First-principles data

With PBE, we obtain for a neutral Ir vacancy (site 2 of 2) in TiIrO$_{4}$ in Pmmm, #47 (cell size N$_{atoms}$ = 24) a density of states within about 0.4 eV of the Fermi energy of 0.437 states/eV per atom.
Calculations on FeTaO$_{4}$(001) in P2$_{1}$/c, #14 (10.2-Å-thick slab) with PBEsol (remark: not the ground state) yield a density of states within about 0.2 eV of the Fermi energy of 0.405 states/eV per atom, a spin polarization ratio near the Fermi energy of -56.24 % and a largest atomic spin magnetic moment of 3.932 μB.
With PET-OMat-S (machine-learned potential), we obtain for neutral Al on the Ta site in TiTaAl$_{2}$ in Pmmm, #47 (32-atom supercell, referenced to the pure elements) an E$_{form}$ of -0.1 eV.
Calculations on the (110) surface of PbGe in F-43m (18.2 Å film) with PBE yield a density of states within about 0.2 eV of the Fermi energy of 0.240 states/eV per atom.
Calculations on NbPS(001) in Immm, #71 (6.0-Å-thick slab) with r2SCAN+rVV10 yield a density of states within about 0.2 eV of the Fermi energy of 0.454 states/eV per atom.
With PBEsol, we obtain for K4NiPdAs4 in C2/m a bulk modulus B$_{0}$ of 23 GPa.
With PBEsol, we obtain for SnSi(100) in Pmma, #51 (4.2 Å film with H-terminated surfaces) a calculated direct gap E$_{g}$,dir of 0.286 eV.
Calculations on In$_{2}$AlP$_{3}$(11$\bar{2}$0) in P3m1, #156 (8.2-Å-thick slab) with HSE06 yield a VBM depth below vacuum of 5.9 eV.
With PBEsol, we obtain for CdHgTe$_{2}$(11$\bar{2}$0) in P3m1, #156 (6.9-Å-thick slab) a surface formation energy of 0.2 J/m2.
With PBE, we obtain for Hf$_{2}$TiN$_{3}$(010) in Immm, #71 (8.9-Å-thick slab) a density of states within about 0.2 eV of the Fermi energy of 0.507 states/eV per atom.
Calculations on InGaAlSb$_{3}$(100) in Imm2, #44 (8.9-Å-thick slab) with HSE06 yield a CBM depth below vacuum of 3.8 eV.
Calculations on the (001) surface of ZnWO4 in P2/c (5.0 Å film) with PBE yield a VBM depth below vacuum of 7.8 eV.
Calculations on L10 FePt in P4/mmm, #123 (at a (001) biaxial strain of +1.6%) with PBE yield a density of states within about 0.4 eV of the Fermi energy of 0.790 states/eV per atom, a spin polarization ratio near the Fermi energy of -48.50 % and a largest atomic spin magnetic moment of 2.987 μB. Measurements on FePt (P4/mmm) find an ordered moment of 2.8 μB (for Fe, by neutron diffraction, on a bulk sample).
With LDA, we obtain for Mn2FeO6 in Cmce (remark: not the ground state; doubtful) a density of states within about 0.4 eV of the Fermi energy of 0.464 states/eV per atom and a spin polarization ratio near the Fermi energy of -78.05 %.
Calculations on a (0001) film of Ag (about 14 Å thick, with In for the outermost Ag) with PBE yield a ⟨d$_{NN}$⟩ of 2.935 angstrom, a vertical distance between the top and bottom atoms of 12.42 angstrom and a shortest interatomic distance between a substituted site and the remainder of the film of 3.113 angstrom.
Calculations on Cl substituting for Se (site 3 of 3) in a sheet of Ta2PdSe6 (16.7% Cl) with PBEsol yield an a of 3.289 angstrom, a b-axis length of 18.71 angstrom, a vertical distance between the top and bottom atoms of 3.918 angstrom, an average nearest-neighbor distance at the 3-coordinate dopant site of 2.648 angstrom and an areal strain based on area per atom of -1.945 %.
Calculations on BiTaTe$_{4}$ in Pmn2$_{1}$, #31 with SevenNet-0 (machine-learned potential) (remark: doubtful: it relaxed to a cell whose proportions differ from the given one's by over 8%) yield a mean atomic volume of 36 Å^3/atom.
With rev-vdW-DF2, we obtain for TaW$_{3}$S$_{7}$Se in P3m1, #156 a density of states within about 0.4 eV of the Fermi energy of 0.189 states/eV per atom.
Calculations on neutral interstitial Al in Al$_{3}$P$_{2}$As in P1, #1 (24-atom supercell, referenced to the pure elements) with PBE yield an E$_{form}$ of 3.5 eV.
With PBEsol, we obtain for NaLiNb$_{2}$O$_{6}$ in R3, #146 a calculated VBM–CBM gap of 3.1 eV.
Calculations on neutral Se on the Te site in a sheet of Ga$_{2}$TeSe (36-atom supercell, referenced to the pure elements) with PBE yield an E$_{form}$ of -0.6 eV.
Calculations on NbWMo in Fmm2, #42 with LDA yield a calculated VBM–CBM gap of 0.0 eV.
With PW91, we obtain for InAlPAs in Pmm2 a calculated largest energy gap near the Fermi level of 1.022 eV and a calculated energy gap between occupied and unoccupied states of 1.022 eV.
Calculations on a neutral vacant tellurium site (3-fold site) in a sheet of Sb2SSeTe (20-atom supercell) with revPBE yield a calculated largest energy gap near the Fermi level of 0.435 eV and a calculated energy gap between occupied and unoccupied states of 0.435 eV.